Calculated properties

Task: estimate the r²SCAN result for B2 W3 in P4/mbm.
Answer: density 16.58 g/cm³, energy above competing phases 34 meV/atom, cohesive energy 7.53 eV/atom and states at Fermi level 0.40 per eV per atom

Task: estimate the HSE result for I1 K1 O4 in I41/a.
Answer: volume 17.9 Å³/atom
In the lab, I1 K1 O4 (I41/a) shows a volume of 17.49 Å³/atom (diffraction).

Task: estimate the GGA-PBEsol result for Th3N4 in R-3m (temperature: 300).
Answer: lattice thermal conductivity in its best direction at 300 K by the Boltzmann equation in PBEsol 6.84 W/(m K), mean lattice thermal conductivity with one isotope of each element at 300 K by the Boltzmann equation in PBEsol 6.21 W/(m K), share of the heat-carrying phonons' scattering that is by four-phonon collisions at 300 K by the Boltzmann equation in PBEsol 8.0 %, free path beyond which half of the heat is carried at 300 K by the Boltzmann equation in PBEsol 31.6 nm, lattice thermal conductivity along a at 300 K by the Boltzmann equation in PBEsol 6.84 W/(m K) and lattice thermal conductivity along b at 300 K by the Boltzmann equation in PBEsol 6.84 W/(m K)

Task: estimate the r²SCAN result for Ho6 Np1 O12 in R-3 (remark: without scattering by spins).
Answer: lattice thermal conductivity along a at 300 K by the Boltzmann equation in r2SCAN 4.45 W/(m K), lattice thermal conductivity along b at 300 K by the Boltzmann equation in r2SCAN 4.45 W/(m K), lattice thermal conductivity along c at 300 K by the Boltzmann equation in r2SCAN 5.54 W/(m K), mean lattice thermal conductivity with one isotope of each element at 300 K by the Boltzmann equation in r2SCAN 4.81 W/(m K) and lattice thermal conductivity in its best direction at 300 K by the Boltzmann equation in r2SCAN 5.54 W/(m K)

Task: estimate the isotropic Eliashberg theory in r2SCAN result for Mg1 Ru5 Sc6 in Immm.
Answer: superconducting temperature by isotropic Eliashberg theory 0.0 K

Task: estimate the AMSET without the carriers' screening of phonons (r2SCAN's bands fitted to HSE06's, with spin-orbit coupling) result for MgZn3Se4 in I-42m.
Answer: share of polar phonons in the pure crystal's scattering of holes at 600 K 95 %, ratio of the best axis's peak power factor with holes at 600 K by AMSET to the worst axis's at that doping 1.0, peak power factor with holes at 600 K by AMSET along the best axis 10.1 μW/(cm K²), conductivity with 10¹⁹ holes per cm³ at 600 K by AMSET 16 S/cm and mobility with 10¹⁹ holes per cm³ at 600 K by AMSET 10 cm²/(V s)

Q: What does HSE give for Au2 Se4 Si1 Sr1 in C2221 (carriers: electrons)?
A: The electron mass in HSE06, in the lightest direction is 0.25 mₑ, the electron mass in HSE06, in the heaviest direction is 0.44 mₑ, the assured density-of-states mass of the electrons in HSE06 is 0.30 mₑ, the complexity factor of the electrons in HSE06 is 1, the assured complexity factor of the electrons in HSE06 is 1 and the least vertical distance from the electrons' band to the next, near its edge, in HSE06 is 0.92 eV.

Q: What does Boltzmann equation in r2SCAN+rVV10 give for wurtzite MgSe in P63mc?
A: The share of the lattice thermal conductivity that is tunnelling between modes at 300 K by the Boltzmann equation in r2SCAN is 0.17 %, the ratio of the best direction's lattice thermal conductivity to the worst's at 300 K by the Boltzmann equation in r2SCAN is 1.18, the lattice thermal conductivity in its worst direction at 300 K by the Boltzmann equation in r2SCAN is 21.99 W/(m K), the mean width of the phonons, as a share of their frequency, at 300 K by the Boltzmann equation in r2SCAN is 0.71 % and the mean lattice thermal conductivity at 300 K by the Boltzmann equation in r2SCAN is 23.32 W/(m K).

Task: estimate the r²SCAN result for O1 Re1 Sc3 in C2/m.
Answer: formation energy -1.38 eV/atom

Task: estimate the PBEsol+DMFT at 600 K with no U on the anions, paramagnetic, at long wavelengths result for CaCoSi2O6 pyroxene.
Answer: long-wave refractive index by DMFT 1.799

Task: estimate the r²SCAN result for Mo7 Tc1(113) surface in P4/mmm.
Answer: work function 4.33 eV

Task: estimate the strained cells' levels (r2SCAN, without spin-orbit coupling) result for TeSe2 in C2.
Answer: holes' deformation potential 2.6 eV